Calculated properties

* ZrNbN2 (P4/mmm), [001] axis strained by +2%, remaining dimensions unchanged: DFT-PBEsol calculated Eg 0.00 eV
* W2N (I41/amd), on the lattice of Ti2N: DFT (LDA) DOS near EF (about ±0.2 eV) 0.688 states/eV per atom
* ordered In1.5Al0.5NP (Cmm2): DFT-PBEsol (remark: doubtful) DOS near EF (about ±0.2 eV) 0.066 states/eV per atom
* ordered GaP0.5As0.5 (P3m1), P3m1-ordered, unlike-pair fraction 17%: DFT (LDA) formation energy from the elements -0.36 eV atom⁻¹
* Ba2TiRuO6 (Fm-3m), Fm-3m starting geometry: DFT-PBEsol net spin moment 0.20 Bohr magnetons per atom
* ordered AlAs0.75P0.25 (P3m1): DFT-PBE calculated Eg 1.66 eV
* 2H-SiC, starting from the wurtzite structure: rev-vdW-DF2 average volume per atom 10.4 Å3/atom [measured: volume = 10.34 Å³/atom (diffraction)]
* Ag2FeCrF7 (Imma): PBE+U average volume per atom 14.3 Å3/atom
* ZrTi4N5 (I4/m), +1% biaxial strain in the (001) plane: DFT-r2SCAN cell length a 6.894 Å, unit-cell edge length c 4.318 Å, mass per unit volume 5.708 g/cm³, ⟨dNN⟩ 2.111 Å, minimum first-shell distance around Ti 2.099 Å, maximum first-shell bond length around titanium 2.210 Å
* YTaO4 (P-4m2): DFT-r2SCAN average volume per atom 11.4 Å3/atom [measured: YTaO4 (P2/c): volume = 12.21 Å³/atom (diffraction)]
* ZrGe2SiSe8 (C2/m): DFT-r2SCAN (remark: doubtful: it includes the strain energy of another functional's geometry) formation energy from the elements -0.32 eV atom⁻¹
* VAsBr (Cmmm): DFT-r2SCAN DOS near EF (about ±0.4 eV) 0.474 states/eV per atom, spin polarisation of the electronic states near the Fermi level 10.38 %
* TaC (P63mc), started as P63mc (form 1): DFT-PBEsol mass per unit volume 11.68 g/cm³, ⟨dNN⟩ 2.069 Å, cell length a 3.407 Å, unit-cell edge length c 16.38 Å, closest interatomic contact involving tantalum 2.060 Å [measured: TaC (rock salt, Fm-3m): density = 14800 kg/m³]
* ordered Hf0.5Zr0.5GeO4 (Amm2), lattice fixed to that of HfZrTi2O8: DFT-HSE06 calculated Eg 2.18 eV
* NbTi3O8 (C2/m), under biaxial strain of +1.2% in the (100) plane: PET-MAD-S 1.6 (machine-learned potential) energy difference ΔE with respect to the unstrained lattice 2.525 meV/atom, average in-plane normal stress (+ tensile, − compressive) 3.178 GPa
* wurtzite CdSe (P63mc): SevenNet-l3i5 (machine-learned potential) Hill-averaged shear modulus GH 13.20 GPa, Young's modulus (Voigt–Reuss–Hill average) 36.06 GPa, elastic constant C11 62.81 GPa, elastic constant C12 38.53 GPa, elastic constant C13 31.81 GPa, elastic constant C33 72.72 GPa [measured: shear modulus = 15.3 GPa, Young's modulus = 50 GPa, C11 = 74 GPa (single crystal, 298 K), C12 = 46.09 GPa (single crystal, 300 K), C13 = 39.26 GPa (wurtzite, single crystal, 298 K, adiabatic), C33 = 83.6 GPa (hexagonal)]
* LiGaO2 (Imma): DFT-PBEsol formation energy from the elements -1.95 eV atom⁻¹
* MgCr4Te8 (R-3m): MACE-MPA-0 (machine-learned potential) (remark: without LO-TO splitting) highest phonon wavenumber at q = 0 (without LO–TO splitting) 216 cm-1
* Cu2NiSn (Amm2): DFT-PBEsol cell length a 4.251 Å, length of lattice vector b 5.433 Å, unit-cell edge length c 9.212 Å, mass per unit volume 9.505 g/cm³, ⟨dNN⟩ 2.565 Å, minimum first-shell distance around Cu 2.510 Å
* Sn2Pt2S7Se (Cm): rSCAN (remark: doubtful: it includes the strain energy of another functional's geometry) formation energy from the elements -0.48 eV atom⁻¹
* SrMnSi2 (I4/mmm), under 4 GPa: DFT (LDA) DOS near EF (about ±0.2 eV) 0.718 states/eV per atom, spin polarisation of the electronic states near the Fermi level -24.76 %, largest single-site spin moment (m_max) 1.991 Bohr magnetons
* ordered HgSe0.25Te0.75 (R3m): DFT-PBEsol formation energy from the elements -0.15 eV atom⁻¹
* CuAu-type In0.5Ga0.5P: DFT-PBEsol mass per unit volume 4.514 g/cm³, ⟨dNN⟩ 2.418 Å, cell length a 3.992 Å, unit-cell edge length c 5.691 Å, mean distance d_avg of the 4 nearest atoms from the P site 2.453 Å
* ordered Mg0.5Cd0.5GeO3 (R3), lattice fixed to that of MgCdSn2O6: DFT (LDA) calculated direct band gap 1.568 eV